[PET-OMAD-S+D3(BJ) (machine-learned potential)] arsenolite (arsenious oxide) (Fd-3m): volume = 15.1 Å³ per atom; vs experiment: volume 16.98 Å³/atom (diffraction)
[MACE-MPA-0 (machine-learned potential)] CoRuSi4 (R-3m), under 20 GPa: volume = 12.7 Å³ per atom
[r²SCAN] ε-zirconium(II) hydride (I4/mmm): volume = 9.2 Å³ per atom; vs experiment: volume 9.25 Å³/atom (diffraction)
[PET-OMat-S (machine-learned potential)] Mg4As2S (P-6m2), P-6m2 order with 100% unlike pairs: volume = 26.7 Å³ per atom
[AM05] tetragonal hafnium(IV) oxide: volume = 10.9 Å³ per atom; vs experiment: HfO2 (P21/c): volume 11.53 Å³/atom (diffraction)
[PET-OMat-S (machine-learned potential)] Si5GeN8 (Pm): volume = 10.9 Å³ per atom
[PBEsol+D3(BJ)] CdF2 (P42/mnm): volume = 15.2 Å³ per atom; vs experiment: CdF2 (Fm-3m): volume 13.03 Å³/atom (diffraction)
[GFN1-xTB (tight binding)] VTi4CN4 (Immm), -0.8% (001) biaxial strain: volume = 8.7 Å³ per atom
[GGA-PBEsol] Cs2PbCdCl6 (P4/mmm): volume = 32.0 Å³ per atom
[Tersoff (force field)] Ge5Si3 (R3m), +1.5% biaxial strain in the (0001) plane: volume = 22.1 Å³ per atom
[PET-MAD-S 1.6 (machine-learned potential)] InCuSSe (R3m), uniaxial strain ∥ [11-20]: -0.5%: volume = 22.6 Å³ per atom
[SevenNet-0 (machine-learned potential)] Sr2CaPb3O9 (Cmmm): volume = 15.7 Å³ per atom
[PBE+D3(BJ)] SrSbSe3 (R-3): volume = 31.6 Å³ per atom
[GGA-PBEsol] GeSiCSn (Pmm2), at 4.5 GPa: volume = 17.1 Å³ per atom
[r²SCAN] InGaS3 (P63/mmc): volume = 21.2 Å³ per atom
[GGA-PBEsol] Ge5S2Se3 (Immm), under 1 GPa: volume = 20.2 Å³ per atom